DFT results

## ilmenite-type NbLiO₃ in R-3, No. 148, -2.25% biaxial strain in the (0001) plane
DFT-PBEsol results
V/N: 11 A^3/atom
expt.: unstrained NbLiO3 (R-3): volume = 11.26 Å³/atom (diffraction)